Calculated properties

With PBEsol, we obtain for Y$_4$SnAsS$_2$ [P2/m] a Debye temperature (elastic) of 336.9 K.

With PET-OMat-S (machine-learned potential), we obtain for ZrMnPd$_6$ [P4/mmm] an elastic modulus C$_{44}$ of 90.30 GPa, a Poisson's ratio from the Hill-averaged bulk and shear moduli of 0.305, a longitudinal wave speed c$_L$ in a polycrystal of 4.735 km s⁻¹, a polycrystalline shear wave velocity of 2.507 km s⁻¹ and a Debye temperature (elastic) of 333.0 K.

Calculations on nickel carbide [P6$_3$22] with OFR2 (remark: doubtful: it includes the strain energy of another functional's geometry) yield a formation energy of 0.01 eV atom⁻¹. When Ni3C (R-3c) is measured, the formation enthalpy is 9 kcal/mol (298 K).

Calculations on Pt$_4$Te [P$\bar{4}$2$_1$c] (with the lattice vectors of Pt$_4$Se) with PBEsol (remark: doubtful: the average over energy may be far from the value at the Fermi level itself, and can even change the other way) yield a density of states within about 0.2 eV of the Fermi energy of 0.364 states/eV per atom.

With PBEsol, we obtain for lutetium pyrosilicate [Fd$\bar{3}$m] a V/N of 9.8 Å^3/atom. As measured, Lu2Si2O7 (C2/m) has a volume of 12.51 Å³/atom (293 K, diffraction).

Calculations on ZnAl$_4$As$_4$S [R3m] ((0001) biaxial strain, ε = -3.6%) with r²SCAN yield a V/N of 21.1 Å^3/atom.

Calculations on Fe$_2$In [P$\bar{3}$m1] (with the lattice vectors of Fe$_2$Al) with HSE06 yield a calculated band gap E$_g$ of 0.00 eV.

Calculations on Ga$_2$TeS [P3m1] (P3m1 chemical order, 17% hetero-pairs) with HSE06+D3 yield a calculated band gap E$_g$ of 0.77 eV.

With vdW-DF3-opt1, we obtain for Nb$_2$Re$_2$S$_7$Te [Pm] a calculated band gap E$_g$ of 0.50 eV.

Calculations on zinc pyrophosphate [P2$_1$/c] with HSE06 yield a calculated band gap E$_g$ of 5.92 eV.

With PET-MAD-S 1.6 (machine-learned potential), we obtain for Zn2GaAl [C2/m] an isotropic shear modulus μ (Hill approximation) of 20.46 GPa, a Hill-averaged Young's modulus of 55.83 GPa, a Poisson's ratio from the Hill-averaged bulk and shear moduli of 0.364, a longitudinal wave speed c$_L$ in a polycrystal of 3.965 km s⁻¹, a polycrystalline shear wave velocity of 1.832 km s⁻¹ and a Debye temperature (elastic) of 246.5 K.

With PET-MAD-S 1.6 (machine-learned potential), we obtain for Mo2TaNbAs6 [Cm] (at 6 GPa) a V/N of 17.5 Å^3/atom.

Calculations on GeCu$_2$O$_4$ [C2/c] ((110) biaxial strain, ε = -0.5%) with MACE-MPA-0 (machine-learned potential) (remark: doubtful: it relaxed to a cell whose proportions differ from the given one's by over 8%) yield a strain energy E$_s$ of 0.208 meV/atom and a direction-averaged in-plane stress σ$_{ip}$ (positive for tension) of -0.553 GPa.

Calculations on Ir$_4$Co$_4$Si$_3$Ge [Pm] with PET-OMat-S (machine-learned potential) yield a K$_0$ of 231 GPa.

With vdW-DF-C09, we obtain for RhSn$_2$ [Fm$\bar{3}$m] a lowest optical phonon frequency at Γ (imaginary shown as negative) of 144.7 cm-1.

With LDA, we obtain for C$_{14}$H$_{18}$Br$_2$I$_2$N$_2$ [P$\bar{1}$] a calculated band gap E$_g$ of 2.37 eV.